## PtCuBe4 (F-43m), interstitial H
r2SCAN results
binding energy E_b of one inserted H atom: -0.82 eV
volume change on inserting one H atom: 3.1 Å³
net spin moment change of the simulation cell after inserting one hydrogen atom: 0.00 μB

## SnCdCu2Te4 (I-42m, No. 121)
r²SCAN+rVV10 results
net magnetization: 0.0 Bohr magnetons per atom

## BiSb3S6 (Pmc21)
r²SCAN+rVV10 results
calculated min. direct gap: 1.41 eV

## SrBa4Ge3 (103) (I4/mcm, No. 140)
PBEsol results
surface energy σ: 0.6 J m⁻²

## Sc2GaSi2 (P4/mbm), (221) surface
r2SCAN results
surface energy σ: 1.2 J m⁻²

## InCuTe2 (101) (P41212, No. 92)
r²SCAN+rVV10 results
remark: may be polar
surface energy σ: 0.4 J m⁻²

## AlLuTe3 (Cmc21, No. 36)
HSE06+D3 results
mean atomic volume: 31 Å^3/atom

## NiLa2SrS2 (Cmcm, No. 63)
r2SCAN results
bulk modulus B: 60 GPa

## RhPtNi2O8 (P2/m, No. 10)
r2SCAN results
formation energy per atom: -0.8 eV atom⁻¹

## K2Zn(SO4)2·6H2O (P21/c)
r2SCAN results
mean atomic volume: 10 Å^3/atom
measured: volume 10.62 Å³/atom (diffraction)

## Ca2Si3O8 (P21/c, No. 14)
HSE06 results
calculated band gap: 6.2 eV

## AlZnMgLiS4 (I-4, No. 82)
r2SCAN results
DOS effective mass of electrons m_de: 0.58 m0
density of states effective mass of holes m_dh: 2.41 m0
smallest splitting between the lowest and next conduction bands near the conduction band minimum: 0.01 eV
m*_e along the lightest axis: 0.37 m0
electron effective mass in the heaviest direction: 0.51 m0
energy of the lowest opposite-spin conduction state above the conduction band minimum: 0.00 eV